Computed values

At the r²SCAN level, anti-K2NiF4-type Ca4As2O shows a density of 3.42 g/cm³, an energy above competing phases of -51 meV/atom and a cohesive energy of 4.37 eV/atom.
At the GGA-PBEsol level, Ga2SnSiS6 [P1] shows a net moment of 0.0 μB/atom.
According to PBEsol, quasi-harmonic to first order, NaDyPb2 [P4/mmm] has a mean linear thermal expansion at 300 K by PBEsol of 24.9 10⁻⁶/K, a mean Grüneisen parameter at 300 K by PBEsol of 1.70 and a thermal pressure coefficient at 300 K by PBEsol of 2.55 MPa/K.
At the r²SCAN level, NaAlMoO5 [Cc] shows a volume of 12 Å³/atom.
At the HSE06+D3 level, BiInSe3 [R3m] shows a computed band gap of 1.4 eV. In experiments on BiInSe3 (alloy, R-3m), the band gap is 0.85 eV (film, optical).
According to r2SCAN+rVV10, barium nitride hydride [R-3m] has a bulk modulus of 37 GPa.
According to r²SCAN, Y3Ni2Ge3 [Cmcm] has an energy of formation of -0.9 eV/atom.
At the HSE06 level, Li2MgGeSe4 [I-4] shows a computed least direct gap of 3.17 eV.
According to HSE06, BaCuSbSe3 [P2_1/m] has a net moment of 0.0 μB/atom.
At the r²SCAN level, tetragonal lead tellurite shows a density of 7.37 g/cm³ and an energy above competing phases of -10 meV/atom. Experimentally, PbTeO3 (monoclinic) has a density of 7.282 g/cm³ (X-ray density).
According to HSE06, lead magnesium tungstate [Pmn2_1] has a computed least direct gap of 3.48 eV.
At the r2SCAN, static, by perturbation theory level, KAu(IO3)4 [P1] shows a powder's static d of 8.65 pm/V and a static d for like polarisations in the best direction of 17.27 pm/V.
According to GGA-PBEsol, SrMgIn3 [I-4m2] has a phonon-limited resistivity at 300 K of 21 μΩ cm.
At the r²SCAN level, Rb3MoN3 [Cmcm] shows a volume of 24 Å³/atom.
According to r²SCAN, VCuBe4 [P-3m1] has a volume of 9 Å³/atom.
According to HSE06, YGaS2 [R-3m] has a net moment of 0.0 μB/atom.
According to PBEsol, fully quasi-harmonic, TaW [Pm-3m] has a mean linear thermal expansion at 300 K in the full quasi-harmonic approximation by PBEsol of 5.5 10⁻⁶/K.
At the r²SCAN level, AcTaO4 [Cmc2_1] shows a net moment of 0.0 μB/atom.
At the an independent-particle absorption spectrum (r2SCAN+D4, shifted to HSE06's gap) level, SbTeCl9 [P6_3] (remark: by direct transitions alone, 0.05 eV above the indirect gap) shows a photon energy at which absorption reaches 1 per μm of 3.22 eV.
At the r2SCAN+rVV10 level, PbGa2GeS6 [P1] shows a largest coupling of a longitudinal thickness vibration of 14.9 % and a largest longitudinal piezoelectric stress coefficient of 0.85 C/m².
According to Boltzmann equation in PET-MAD, on a structure that the potential relaxed and DFT didn't, CsInMo2O8 [R-3] (temperature: 300) has a share of the lattice thermal conductivity that is tunnelling between modes at 300 K by the Boltzmann equation in a learned potential of 24 %, a share of the heat-carrying phonons' scattering that is by four-phonon collisions at 300 K by the Boltzmann equation in a learned potential of 20 % and a free path beyond which half of the heat is carried at 300 K by the Boltzmann equation in a learned potential of 5.4 nm.
At the GGA-PBEsol level, LiMg2Pt2Ge2 [P-4m2] shows a volume of 16 Å³/atom.
According to r2SCAN+rVV10, sodium hexafluorophosphate [R-3] has a volume of 15 Å³/atom. When NaPF6 (Fm-3m) is measured, the volume is 13.79 Å³/atom (diffraction).
At the r²SCAN level, CsHfF5 [P4/mmm] shows a static permittivity of 6.
According to r2SCAN+rVV10, RbNaTiSe3 [C2/c] has a volume of 28 Å³/atom.
At the r2SCAN+rVV10 level, CuZn4Te4Br [Cm] shows a net moment of 0.0 μB/atom.
At the HSE06 level, schafarzikite-type MgSb2O4 shows a computed band gap of 3.3 eV.
At the r2SCAN+rVV10 with independent particles and HSE06's gap, at long wavelengths level, KInTe2 [I4/mcm] shows a long-wave birefringence by independent particles of 0.291 and a long-wave refractive index by independent particles of 2.64.
According to r2SCAN+rVV10, InSiHSe4 [P2_1] has a volume of 24 Å³/atom.
According to r²SCAN, Na3AuO [Pm-3m] has a density of 5.01 g/cm³, an energy above competing phases of 37 meV/atom and a cohesive energy of 2.82 eV/atom.
According to r²SCAN, FrBiF6 [R-3] has an energy of formation of -2.4 eV/atom.
According to PBEsol, harmonic, ZrPtSn [Pnma] (element: Sn) has a lowest optical phonon at Γ (negative if imaginary) by PBEsol of 45 cm⁻¹, a highest phonon at Γ without the LO shift by PBEsol of 225 cm⁻¹, a lowest phonon among the waves that double the cell (negative if imaginary) by PBEsol of 36 cm⁻¹, a most imaginary phonon (negative, or 0 if there is none) by PBEsol of 0 cm⁻¹, a top of the phonon spectrum by PBEsol of 229 cm⁻¹ and a mean phonon frequency by PBEsol of 137 cm⁻¹.